WC-type molybdenum monophosphide
functional: SevenNet-0 (machine-learned potential)
lowest ω_opt(Γ) (< 0 if imaginary): 262.1 cm-1

TiSi3O8 [P3]
functional: SevenNet-0+D3(BJ) (machine-learned potential)
formation enthalpy: -2.86 eV/atom

PtCu4 [R-3m], +1% biaxial strain in the (0001) plane
functional: r²SCAN
average volume per atom: 12.7 Å³/atom

SbGa3N2AsP [Cm]
functional: r²SCAN
density of states within about 0.2 eV of the Fermi energy: 0.108 states/eV per atom

HfPtS4 [P2/m]
functional: PBE
remark: doubtful
directional harmonic mean hole mass ⟨1/m_h*⟩⁻¹: 0.590 m₀

PtSeTe [P3m1], at 2 GPa
functional: PBE
density of states within about 0.2 eV of the Fermi energy: 0.333 states/eV per atom
Fermi-surface average of v_F: 5.317 10⁵ m/s

HfO2 [P42/nmc]
functional: PBEsol
formation enthalpy: -3.70 eV/atom
experiment: HfO2 (phase not stated): formation enthalpy -1145 kJ/mol (298 K)

Al4B4N4As3P [P-6m2], +3% biaxial strain in the (0001) plane
functional: PBE+D3(BJ)
average volume per atom: 15.5 Å³/atom

wurtzite aluminium antimonide
functional: PET-MAD-S 1.6 (machine-learned potential)
average volume per atom: 29.5 Å³/atom
experiment: AlSb (F-43m): volume 28.86 Å³/atom (diffraction)

Ge2S3Se [P3m1]
functional: r²SCAN
remark: doubtful: it includes the strain energy of another functional's geometry
formation enthalpy: -0.21 eV/atom

GaAlO3 [R3c], -1% biaxial strain in the (0001) plane
functional: PBE
average volume per atom: 9.3 Å³/atom

HfZrCN [P4/mmm]
functional: PBEsol
bulk modulus B: 264 GPa

ReCoP [Pnma]
functional: CHGNet 0.3.0 (machine-learned potential)
remark: doubtful: it relaxed to a cell whose proportions differ from the given one's by over 8%
average volume per atom: 12.2 Å³/atom

Pb4Al2TaNbO12 [I4/mmm]
functional: r²SCAN+rVV10
lowest ω_opt(Γ) (< 0 if imaginary): -55.08 cm-1

Pb3SnTi2O9 [P4mm]
functional: PBE
average volume per atom: 14.5 Å³/atom

MgCd3Hg3Te7 [R3m], +1% biaxial strain in the (0001) plane
functional: PBEsol
(0001) out-of-plane strain: -0.842 %

TiRuNi2Si8 [P2/m], at 6 GPa
functional: PET-OMat-S (machine-learned potential)
average volume per atom: 14.0 Å³/atom

Ge2Si [Imm2], at 2 GPa
functional: Tersoff (force field)
lowest ω_opt(Γ) (< 0 if imaginary): 141.6 cm-1

HfTi3Se5O3 [Pmm2], at 3 GPa
functional: r²SCAN
density of states within about 0.4 eV of the Fermi energy: 0.201 states/eV per atom

HfNbCN [R3m], -0.5% uniaxial strain along [0001]
functional: RPBE
average volume per atom: 11.8 Å³/atom

cubic perovskite strontium zirconium trioxide
functional: PBEsol
average volume per atom: 14.1 Å³/atom
experiment: SrZrO3 (Pnma): volume 13.79 Å³/atom (diffraction)

Ta2VN3 [R32]
functional: rev-vdW-DF2
remark: doubtful
density of states within about 0.2 eV of the Fermi energy: 0.056 states/eV per atom

indium(II) sulfide (InS) [C2/m]
functional: PBEsol
remark: doubtful: it includes the strain energy of another functional's geometry
total energy with respect to the P63/mmc structure: -5.11 meV/atom

Sr2ZrFeO6 [Fm-3m], -0.8% uniaxial strain along [110]
functional: PBE
density ρ: 5.586 g/cm³
mean distance to the closest neighbouring atom: 2.086 Å
shortest center-to-vertex distance in the O coordination polyhedron: 1.886 Å
longest O–neighbour distance in the first coordination sphere: 2.077 Å
mean lateral strain ε_lat: 0.225 %